GGA-PBEsol gives potassium thallium gold iodide (KTlAu2I4) (I222) (-3.6% biaxial strain in (010), no Poisson relaxation) a theoretical lowest direct band-gap energy E_dir of 2.083 eV. HSE predicts that H-type La2Si2O7 ([010] axis strained uniaxially by -1.5%) has a theoretical energy band gap of 6.88 eV. DD-r2SCANH predicts that yttrium fluoride (YF3) (Pmmn) has a theoretical energy band gap of 11.54 eV. SevenNet-0 (machine-learned potential) predicts that Ga2Si2Se7 (C2/m) has a volume per atom of 27.1 Å3/atom. SevenNet-0 (machine-learned potential) predicts that FeCo2Sn intermetallic (P4/mmm) (remark: doubtful: it relaxed to a cell whose proportions differ from the given one's by over 8%; without LO-TO splitting) has a highest-frequency Γ mode without LO–TO splitting of 235 1/cm. MACE-MPA-0+D3(BJ) (machine-learned potential) predicts that InAlWO6 (P-31c) (+2.4% biaxial strain in the (11-20) plane, other dimensions held) has a ΔE vs. the undeformed cell of 13.98 meV per atom and a mean in-plane stress σ∥ (positive = tensile) of 7.834 GPa. GGA-PBEsol gives In8AlGaP6Bi4 (C2) a formation energy from the elements of -0.05 eV atom⁻¹. GGA-PBEsol gives barium tantalum titanium oxide (Ba2TaTiO6) (P4/mmm) a theoretical energy band gap of 0.00 eV. LDA predicts that AlGa4PN6 (R3) (same cell size and shape as Ga4AlBN6) has a theoretical energy band gap of 1.68 eV. PET-MAD-S 1.6 (machine-learned potential) gives SrSnO3 (Imma) (at 10 GPa) a volume per atom of 12.5 Å3/atom. Experimentally, SrSnO3 (Pnma) at ambient pressure has a volume of 13.07 Å³/atom (diffraction). r²SCAN predicts that A15 V3Ge ([110] axis strained uniaxially by +3%) has a density of 6.982 g cm⁻³, an average nearest-neighbour interatomic distance of 2.429 Å, a shortest Ge nearest-neighbour distance of 2.642 Å, a first-shell Ge bond distance (max.) of 2.673 Å and a mean transverse normal strain of -0.997 %. MGGAC predicts that Pt4ZrHfSc2La2 (C222) ([100], [001] shear strain component = +4.5%) has an average DOS within approximately ±0.2 eV of the Fermi level of 0.861 states/eV per atom.